iron monoboride (Cmcm, #63) by DFT-r2SCAN -> calculated band gap 0.00 eV [experimental value: FeB (Pnma): band gap 0 eV (a metal, no gap)]
Na<sub>3</sub>Li<sub>8</sub>CuAl<sub>12</sub>O<sub>24</sub> (R-3m, #166) by DFT-HSE06 -> calculated band gap 4.07 eV
CrGeTeO8 (C2221) by DFT-HSE06 -> calculated band gap 3.42 eV
Li3Ca2PN4 (P21/m) by DFT-r2SCAN -> calculated band gap 2.68 eV
LiInN (P-6m2, #187) by DFT-HSE06 -> calculated band gap 1.40 eV
beta-HgS (F-43m) by HSEsol -> calculated band gap 0.30 eV [experimental value: HgS (F-43m): optical gap 0.54 eV (film, absorption edge from transmission and reflection)]
VFeOsAl (F-43m) by DFT-HSE06 -> calculated band gap 0.72 eV
ThZr<sub>2</sub>O<sub>6</sub> (P-31m, #162) by DFT-HSE06 -> calculated band gap 5.74 eV
Ni8OSe15 (Cm) by DFT-HSE06 -> calculated band gap 1.21 eV
CaTbFe<sub>2</sub>Si<sub>4</sub> (Pm, #6) by DFT-PBEsol (remark: 4f levels left out) -> calculated band gap 0.00 eV
Sr3Al2O5Te (P4/mmm) by DD-r2SCANH with spin-orbit coupling -> calculated band gap 2.32 eV
Mg22Ti6O27 (P2/m) by DFT-HSE06 -> calculated band gap 1.30 eV